In experiments on Nb2Se (C2/m), the volume is 18.51 Å³/atom (diffraction). We ran r2SCAN+rVV10 on the niobium selenide Nb₂Se (space group P4/ncc) and found that its atomic volume is 19.9 Å^3/atom.
When CsNaMnAs₂O₆ (space group Pc) is calculated with r2SCAN+U, the atomic volume is 20.1 Å^3/atom.
We ran r²SCAN on Hf2ZnGa3 (space group Cmmm) and found that its atomic volume is 17.0 Å^3/atom.
We ran r²SCAN on the thorium silicide Th₅Si₄ (space group Pnma) and found that its atomic volume is 25.9 Å^3/atom.
We ran r²SCAN on the molybdenum gallium nitride Mo₂GaN (space group P6₃/mmc) and found that its atomic volume is 12.7 Å^3/atom.
When Hf₂CBi₂ (space group R3̄m) is calculated with r2SCAN+rVV10, the atomic volume is 22.0 Å^3/atom.
We ran r2SCAN+rVV10 on Rh3SbTe2 (space group Cmcm) and found that its atomic volume is 19.5 Å^3/atom.
When SnGeO₂F₄ (space group P2₁/c) is calculated with r2SCAN+rVV10, the atomic volume is 11.0 Å^3/atom.
We ran r²SCAN on Na7O2(PO4) (space group P21) and found that its atomic volume is 13.5 Å^3/atom.
When Cu₃Ge₅P₆ (space group I4̄3m) is calculated with r2SCAN+rVV10, the atomic volume is 17.6 Å^3/atom.
We ran HSE06 on Ca₆La₅InGa₁₈O₆S₃₆ (space group P1) and found that its atomic volume is 21.9 Å^3/atom.
We ran PBEsol on the scandium hafnium telluride ScHf₄Te₄ (space group I4/m) and found that its atomic volume is 23.6 Å^3/atom.